Formula, Space group, System, observed, Functional, Remark, Result
CdNiSe₂, No. 160, -, -, r2SCAN meta-GGA, -, electronic DOS in a window of about ±0.2 eV centered on the Fermi energy 0.454 states/eV per atom; average vF 3.530 10⁵ m/s; spin polarization ratio near the Fermi energy -31.94 %; largest atomic spin magnetic moment 1.161 μB
WTiSi₂, No. 25, -1% (001) biaxial strain, -, DFT (PBE), -, electronic DOS in a window of about ±0.2 eV centered on the Fermi energy 0.417 states/eV per atom; average vF 5.733 10⁵ m/s
NbWAl₆, No. 123, -, -, DFT (PBEsol), -, electronic DOS in a window of about ±0.2 eV centered on the Fermi energy 0.450 states/eV per atom
fcc silver, -, -, "shear modulus 30.3 GPa (fcc), Young's modulus 75.8 GPa (fcc, average), C11 124 GPa (fcc, 298 K), C12 92 GPa (cubic, 298 K)", WC, -, electronic DOS in a window of about ±0.2 eV centered on the Fermi energy 0.276 states/eV per atom; average vF 13.88 10⁵ m/s; G_VRH 36.86 GPa; Young's modulus E in the Hill approximation 100.5 GPa; elastic modulus C11 145.5 GPa; elastic modulus C12 110.5 GPa
CdPbSeTe, P3m1, on the lattice of CdHgSeTe, -, DFT (PBE), -, electronic DOS in a window of about ±0.2 eV centered on the Fermi energy 0.054 states/eV per atom
Mo, Im-3m, -, -, DFT (PBE), -, electronic DOS in a window of about ±0.2 eV centered on the Fermi energy 0.618 states/eV per atom; average vF 8.074 10⁵ m/s
PbFe₂SnO₆, No. 123, under 6 GPa pressure, -, DFT (PBEsol), -, electronic DOS in a window of about ±0.2 eV centered on the Fermi energy 0.439 states/eV per atom; largest atomic spin magnetic moment 2.661 μB
VAlO₃, No. 161, NM calculation, -, DFT-LDA, -, electronic DOS in a window of about ±0.2 eV centered on the Fermi energy 0.840 states/eV per atom; total energy referenced to the ferromagnetically initialised calculation 411.1 meV per V atom
VTa, No. 65, -, -, DFT (PBE), -, electronic DOS in a window of about ±0.2 eV centered on the Fermi energy 1.719 states/eV per atom; average vF 3.858 10⁵ m/s
VCuI₂F, No. 10, in the VCuBr₂F lattice, -, DFT (PBEsol), -, electronic DOS in a window of about ±0.2 eV centered on the Fermi energy 0.524 states/eV per atom; spin polarization ratio near the Fermi energy 76.32 %; largest atomic spin magnetic moment 2.314 μB
MgCu₃, No. 65, -, -, DFT (PBE), -, electronic DOS in a window of about ±0.2 eV centered on the Fermi energy 0.301 states/eV per atom; average vF 9.430 10⁵ m/s
LuNi₄Sn, No. 216, +1% (001) biaxial strain, -, DFT (PBE), -, electronic DOS in a window of about ±0.2 eV centered on the Fermi energy 0.895 states/eV per atom; E_strain 1.340 meV atom⁻¹; average in-plane stress (tensile positive) 1.616 GPa
Sr₂PbRuO₆, No. 87, -, -, SCAN, -, electronic DOS in a window of about ±0.2 eV centered on the Fermi energy 0.989 states/eV per atom; largest atomic spin magnetic moment 0.001 μB
TiNbCo₆, No. 123, uniaxially strained by -1% along [001], -, DFT (PBEsol), -, electronic DOS in a window of about ±0.2 eV centered on the Fermi energy 1.095 states/eV per atom; E_strain 0.893 meV atom⁻¹; uniaxial stress (tension positive) -2.274 GPa
Co2NiSi6, P-3m1, -1.5% biaxial strain in the (0001) plane, -, r2SCAN+rVV10, -, electronic DOS in a window of about ±0.2 eV centered on the Fermi energy 0.201 states/eV per atom
TaVC₂, No. 123, -, -, DFT (PBEsol), -, electronic DOS in a window of about ±0.2 eV centered on the Fermi energy 0.493 states/eV per atom; average vF 5.286 10⁵ m/s; G_VRH 226.1 GPa; Young's modulus E in the Hill approximation 551.6 GPa; elastic modulus C11 622.9 GPa; elastic modulus C12 244.1 GPa
bismuth ferrite, No. 161, -0.5% (0001) biaxial strain, "unstrained BiFeO3 (rhombohedrally distorted perovskite, R3c): ordered moment 4.11 μB (single crystal, for Fe)", revTPSS, not the ground state, electronic DOS in a window of about ±0.2 eV centered on the Fermi energy 0.547 states/eV per atom; spin polarization ratio near the Fermi energy -57.86 %; largest atomic spin magnetic moment 2.917 μB
Pb₃PSb, No. 156, under 2 GPa pressure, -, DFT (PBEsol), -, electronic DOS in a window of about ±0.2 eV centered on the Fermi energy 0.294 states/eV per atom
rhenium hexachloride, No. 148, under 4 GPa pressure, -, r2SCAN+rVV10, -, electronic DOS in a window of about ±0.2 eV centered on the Fermi energy 0.412 states/eV per atom; spin polarization ratio near the Fermi energy 99.25 %; largest atomic spin magnetic moment 0.939 μB
Pd₂NiAg, No. 216, under 10 GPa pressure, -, DFT (PBE), -, electronic DOS in a window of about ±0.2 eV centered on the Fermi energy 1.224 states/eV per atom; average vF 2.051 10⁵ m/s; spin polarization ratio near the Fermi energy -60.97 %; largest atomic spin magnetic moment 0.678 μB
NiSi, Fm-3m, -, -, LAK, -, electronic DOS in a window of about ±0.2 eV centered on the Fermi energy 0.603 states/eV per atom; average vF 7.968 10⁵ m/s
fcc copper, -, -, -, revTPSS, -, electronic DOS in a window of about ±0.2 eV centered on the Fermi energy 0.295 states/eV per atom; average vF 11.00 10⁵ m/s
LaAu, Cmcm, +0.5% biaxial strain in the (001) plane, -, DFT (PBEsol), -, electronic DOS in a window of about ±0.2 eV centered on the Fermi energy 0.734 states/eV per atom; average vF 4.374 10⁵ m/s; E_strain 0.324 meV atom⁻¹; average in-plane stress (tensile positive) 0.371 GPa
Ti3VO6, R3, +2.25% uniaxial strain along [11-20], -, DFT (PBEsol), doubtful, electronic DOS in a window of about ±0.2 eV centered on the Fermi energy 0.272 states/eV per atom
vanadium carbide, No. 187, +1% (0001) biaxial strain, -, WC, -, electronic DOS in a window of about ±0.2 eV centered on the Fermi energy 0.710 states/eV per atom; average vF 2.747 10⁵ m/s; spin polarization ratio near the Fermi energy -8.68 %; largest atomic spin magnetic moment 0.629 μB; E_strain 2.982 meV atom⁻¹; average in-plane stress (tensile positive) 5.172 GPa
MoRe, P3m1, at 8 GPa, -, RPBE, -, electronic DOS in a window of about ±0.2 eV centered on the Fermi energy 1.107 states/eV per atom; average vF 3.781 10⁵ m/s
Fe₂CoPd, No. 123, -, -, DFT (PBEsol), -, electronic DOS in a window of about ±0.2 eV centered on the Fermi energy 0.714 states/eV per atom; average vF 3.285 10⁵ m/s; spin polarization ratio near the Fermi energy -56.36 %; largest atomic spin magnetic moment 2.893 μB
K₂AgCoF₆, No. 225, -, -, DFT (PBEsol), -, electronic DOS in a window of about ±0.2 eV centered on the Fermi energy 0.969 states/eV per atom; spin polarization ratio near the Fermi energy -71.40 %; largest atomic spin magnetic moment 2.723 μB
NaAuCl2, Amm2, on the lattice of NaAgCl2, -, PBE+D4, doubtful, electronic DOS in a window of about ±0.2 eV centered on the Fermi energy 0.034 states/eV per atom
1T-vanadium disulfide, -, in the TiS₂ lattice, -, rev-vdW-DF2, -, electronic DOS in a window of about ±0.2 eV centered on the Fermi energy 0.494 states/eV per atom; average vF 1.444 10⁵ m/s; spin polarization ratio near the Fermi energy 63.30 %; G_VRH 23.91 GPa; Young's modulus E in the Hill approximation 52.98 GPa; elastic modulus C11 88.41 GPa
LuCoGa₅, No. 123, -, -, r2SCAN meta-GGA, -, electronic DOS in a window of about ±0.2 eV centered on the Fermi energy 0.252 states/eV per atom
Ag3Cu3Sn2, R3m, -, -, revPBE, -, electronic DOS in a window of about ±0.2 eV centered on the Fermi energy 0.226 states/eV per atom